Calculated properties

rigid-ion Morse (force field) run on ilmenite-type zinc tin trioxide, +3% biaxial strain in the (0001) plane (remark: without LO-TO splitting) finished: highest optical phonon frequency at Γ = 726 cm-1
r²SCAN run on SnGeO2, free-standing 2D crystal finished: computed bandgap = 3.31 eV
GGA-PBEsol run on In2NSb in P3m1 finished: mean atomic volume = 22.4 Å^3/atom
PBE+D3 run on Ga2Al2PSb3 in Pm finished: mean atomic volume = 27.3 Å^3/atom
PET-OMat-S (machine-learned potential) run on Au2Co7Sn3 in P3m1 (remark: without LO-TO splitting) finished: highest optical phonon frequency at Γ = 250 cm-1
revPBE+D3(BJ)+SOC run on Si2CGe in Pmn21, -0.75% biaxial strain in the (001) plane finished: density of states within about 0.2 eV of the Fermi energy = 0.141 states/eV per atom
MACE-MPA-0 (machine-learned potential) run on CaSrSn2O6 in P4/mmm, at 6 GPa finished: mean atomic volume = 13.2 Å^3/atom
GGA-PBE run on Hf2ZrSiO8 in Cm finished: lattice parameter a = 15.77 Å, unit cell dimension b = 3.213 Å, c-axis lattice parameter = 6.173 Å, ρ_calc = 6.417 g/cm3, mean nearest-neighbour distance = 1.895 Å, β angle of the conventional unit cell = 91.40 deg
GGA-PBE run on TiTaSe2Te2 in Pm finished: ρ_calc = 6.508 g/cm3, mean nearest-neighbour distance = 2.646 Å, lattice parameter a = 6.295 Å, unit cell dimension b = 3.622 Å, c-axis lattice parameter = 7.188 Å, β angle of the conventional unit cell = 92.33 deg
GGA-PBE run on face-centered cubic titanium finished: density of states within about 0.2 eV of the Fermi energy = 1.723 states/eV per atom, average vF = 3.428 10⁵ m/s, VRH shear modulus G = 36.04 GPa, Young's modulus E in the Hill approximation = 97.53 GPa, stiffness matrix element C11 = 134.7 GPa, stiffness matrix element C12 = 98.70 GPa; vs expt.: Ti (P63/mmc): shear modulus 45 GPa; Ti (hcp, P63/mmc): Young's modulus 116 GPa
PET-OMat-S (machine-learned potential) run on HfTiSi4 in F222 finished: bulk elastic modulus = 134 GPa
PET-OMAD-S (machine-learned potential) run on HfNbCN in P-6m2 finished: enthalpy of formation = -1.00 eV/atom
PET-OMat-S (machine-learned potential) run on LaFeCrO4 in R3m finished: VRH shear modulus G = 37.83 GPa, Young's modulus E in the Hill approximation = 103.3 GPa, stiffness matrix element C11 = 165.0 GPa, stiffness matrix element C12 = 115.2 GPa, stiffness matrix element C13 = 103.3 GPa, stiffness matrix element C33 = 177.5 GPa
GGA-PBEsol run on MnFe2Pd4Ni5 in Pmm2, +2% biaxial strain in the (001) plane finished: lattice parameter a = 3.706 Å, unit cell dimension b = 3.744 Å, c-axis lattice parameter = 10.80 Å, ρ_calc = 9.818 g/cm3, mean nearest-neighbour distance = 2.559 Å, shortest Ni–X distance (X in the first shell) = 2.519 Å
HSE06@PBE run on Cd3ZnS4 in Pm finished: computed bandgap = 2.19 eV
MACE-MPA-0 (machine-learned potential) run on Sn5Ge7 in C2, +3% biaxial strain in the (010) plane finished: E_strained − E_unstrained = 7.366 meV per atom, mean in-plane stress σ∥ (positive = tensile) = 1.494 GPa
GGA-PBE run on 2H-copper(I) gallium oxide, -1.5% biaxial strain in the (0001) plane finished: mean atomic volume = 11.2 Å^3/atom; vs expt.: unstrained CuGaO2 (R-3m): volume 11.32 Å³/atom (diffraction)
HSE run on Ba3ZrTi2O9 in Pmm2, -1% uniaxial strain along [001] finished: computed minimum direct band gap = 3.986 eV
PBE0 run on In2SbP in P-4m2, on the lattice of In2AsP finished: computed minimum direct band gap = 1.317 eV
revTPSS run on cubic lead hafnium oxide finished: ν_VRH = 0.280, polycrystalline longitudinal sound velocity = 5.408 km s⁻¹, shear sound speed (polycrystalline) = 2.990 km s⁻¹, elastic Debye temperature θD = 411.9 K
PET-MAD-S 1.6 (machine-learned potential) run on KNa2SbCl6 in P4/m finished: enthalpy of formation = -1.54 eV/atom
PBE+D3(BJ) run on In3Sb2As in P3m1 finished: bulk elastic modulus = 44 GPa
PET-OMat-S (machine-learned potential) run on Li2N2S3O3 in C2, -1% uniaxial strain along [100] finished: E_strained − E_unstrained = 0.165 meV per atom, uniaxial stress (tension positive) = -0.364 GPa
Tersoff (force field) run on zinc-blende beryllium monoxide, -0.8% biaxial strain in the (111) plane finished: E_strained − E_unstrained = 1.644 meV per atom, mean in-plane stress σ∥ (positive = tensile) = -4.500 GPa